First-principles data

## Li₅MnN₄ in I-42m
DFT-r2SCAN results
formation energy: -0.41 eV/atom

## Li4BaI5 in P4/nmm
DFT-r2SCAN results
net magnetic moment: 0.10 μB/atom

## U₉B₂N₉ in Cmmm
DFT-r2SCAN results
lead of parallel spins over the best other order: -20 meV per magnetic atom

## MgMn₃Rh₄Te₄ in P-4m2
DFT-r2SCAN results
net magnetic moment: 0.00 μB/atom

## calcium ferrite-type CaAl2O4 in Pnma
DD-r2SCANH results
excess of the least direct gap over the band gap by DD-r2SCANH: 0.00 eV

## HgTa₂O₆ in Fm-3m
DFT-r2SCAN results
volume: 13.6 Å³/atom

## Sc₄Be₃Ge₄ in R3m
DFT-r2SCAN results
theoretical band gap: 0.00 eV

## MnBr2 in R-3m
r2SCAN+rVV10 results
theoretical band gap: 2.92 eV
experimental value: MnBr2 (P-3m1): band gap = 4.4 eV (film, 1 layer, 1.7 K, scanning tunnelling spectroscopy)

## Tl₂MnPdCl₆ in C2
r2SCAN+U results
theoretical least direct gap: 1.10 eV

## Na₂TiO₃ in C2/m
DFT-HSE06 results
theoretical least direct gap: 4.97 eV

## ZrNbAs in P4/nmm
DFT-r2SCAN results
volume: 18.4 Å³/atom

## MnFeCoNi in F-43m
DFT-r2SCAN results
net magnetic moment: 2.40 μB/atom
experimental value: MnFeCoNi (fcc, Fm-3m): saturation moment per atom = 0.19 μB (as-cast, not at 0 K)

## CuSbF8 in Cmme
DFT-PBE results
density: 3.24 g/cm³
energy above competing phases: -7 meV/atom
cohesive energy: 3.39 eV/atom

## AgP2O6 in P21
DFT-r2SCAN results
density: 2.97 g/cm³
energy above competing phases: 46 meV/atom
cohesive energy: 4.72 eV/atom

## Li₄PbO₄ in P-43m
DFT-r2SCAN results
net magnetic moment: 0.00 μB/atom

## perovskite InCrO₃
DFT-PBE results
largest atomic moment: 2.32 μB
magnetisation: 0.00 T
lead of parallel spins over the best other order: -32 meV per magnetic atom
experimental value: ordered moment = 2.5 μB (for Cr, 1.5 K, neutron powder diffraction)